Computed values

Within GGA-PBEsol, NaNCO (space group R3m, rhombohedral) is found to have a V/N of 14 Å^3/atom. In the lab, NaNCO (R3m) shows a volume of 13.93 Å³/atom (diffraction).

Ti2Ni4ZnAl (space group P-3m1, trigonal) (-2.4% uniaxial strain along [1-100]) was studied in HSE, where its V/N equals 13 Å^3/atom.

Within GGA-PBEsol, FeCu3Ni3 (space group I4mm) is found to have a formation energy of 0.0 eV atom⁻¹.

Ag8Sn (space group I4/mmm, tetragonal) was studied in GGA-PBEsol, where its min. optical phonon freq. at Γ (imag. as negative) equals 83.96 cm^-1.

Within PBEsol+DMFT, γ′-Co4N (+1.5% biaxial strain in the (001) plane) is found to have a calculated energy band gap of 0.0 eV.

Within r²SCAN, wurtzite BeO (space group P63mc) (-3.6% uniaxial strain along [1-100], other dimensions held) is found to have an electron effective mass of 0.61 m_e.

Within HSE, Ba4Zn2PNAs2 (space group Pm, monoclinic) (-1% biaxial strain in the (001) plane) is found to have a calculated min. direct gap of 1.141 eV.

Within GGA-PBEsol, Eu3SnZnTe5 (space group R3m, rhombohedral) (at 2 GPa) is found to have a volumetric change of -4.186 %.

Within LDA, AuRhO2 (space group R-3m, rhombohedral) is found to have a calculated energy band gap of 0.3 eV.

Ta7Ni (space group Im-3m) was studied in r²SCAN, where its density ρ equals 16.11 g cm⁻³, its mean nearest-neighbour (NN) spacing equals 2.810 Å, its lattice parameter along the a axis equals 6.488 Å and its avg. NN distance at the Ta site (8 neighbors) equals 2.810 Å.

Within r²SCAN, Rb2TaBr6 (space group Fm-3m, cubic) is found to have a density ρ of 4.627 g cm⁻³, a mean nearest-neighbour (NN) spacing of 2.828 Å, a lattice parameter along the a axis of 10.61 Å and an avg. NN distance at the Rb site (12 neighbors) of 3.751 Å. Measurements on it find a = 10.62 Å (single crystal, 296 K, single-crystal X-ray diffraction).

AgHg2InSe4 (space group Fmm2) was studied in GAM, where its V/N equals 32 Å^3/atom.

Within rVV10, Hf4TiSSe9 (space group P3m1) is found to have a V/N of 25 Å^3/atom.

Within revTPSS, TiSi3C4 (space group Amm2, orthorhombic) (remark: doubtful: it includes the strain energy of another functional's geometry) is found to have a formation energy of -0.2 eV atom⁻¹.

Within HSE, Ge4SPoTe2 (space group Fmm2) (+1.6% biaxial strain in the (001) plane) is found to have a longest Po–neighbour distance in the first coordination sphere of 3.126 Å and an ε⊥ (normal to the (001) plane) of -1.129 %.

Mn2IrRu2PtAl2 (space group P-4m2, tetragonal) was studied in HSEsol, where its calculated energy band gap equals 0.0 eV.